Computed values

HfO4Sn (space group I41/amd) was studied in MACE-MPA-0 (machine-learned potential), where its volume equals 13.4 Å³/atom.
AlHfIrRu (space group F-43m) was studied in PET-OMAD-S (machine-learned potential), where its volume equals 15.0 Å³/atom.
As measured, unstrained WN2 (R-3m) has a volume of 13.18 Å³/atom (diffraction). Within r2SCAN+SOC, WN2 (tungsten dinitride) (space group P-6m2) (+2.4% (10-10) biaxial strain) is found to have a volume of 9.8 Å³/atom.
Within r2SCAN-L, Ba2O6PtZr (space group Fm-3m) is found to have a volume of 14.0 Å³/atom.
Within PET-OMat-S+D3(BJ) (machine-learned potential), Mg2Te3Zn (space group Cmc21) is found to have a volume of 31.4 Å³/atom.
Within HSE06+D3(BJ), NbTi2Se6 (space group R-3) is found to have a volume of 20.0 Å³/atom.
Within DFT (PBEsol), F6InKNaRb (space group F-43m) is found to have a volume of 16.1 Å³/atom.
In experiments on ReSTe (F-43m), the volume is 21.19 Å³/atom (diffraction). ReSTe (space group F-43m) was studied in TM, where its volume equals 21.0 Å³/atom.
In the lab, Ir3Ti (Pm-3m) shows a volume of 14.36 Å³/atom (diffraction). Within TM, Cu3Au-type Ir3Ti is found to have a volume of 14.2 Å³/atom.
Within DFT (PBEsol), ZnGa2O4 (zinc gallium oxide) (space group Cmcm) is found to have a volume of 9.5 Å³/atom.
Au3V (space group P4/mmm) was studied in r2SCAN meta-GGA (remark: not the ground state; doubtful), where its volume equals 16.4 Å³/atom.
Within r2SCAN meta-GGA, ordered Zn0.5Hg0.5Se (space group Cm) (-1% uniaxial strain parallel to [001]) is found to have a volume of 25.9 Å³/atom.
Within r2SCAN+D3(BJ), 3R-CCl2Lu2 is found to have a volume of 20.1 Å³/atom.
Within HSE06 hybrid DFT, BaIn2Lu (space group P4/mmm) is found to have a volume of 31.2 Å³/atom.
Within r2SCAN meta-GGA, AuBaSn (space group P63/mmc) (-0.75% (11-20) biaxial strain) is found to have a volume of 31.9 Å³/atom.
Within DFT (PBEsol), Pb2HfZrO6 (space group R3) is found to have a volume of 16.4 Å³/atom.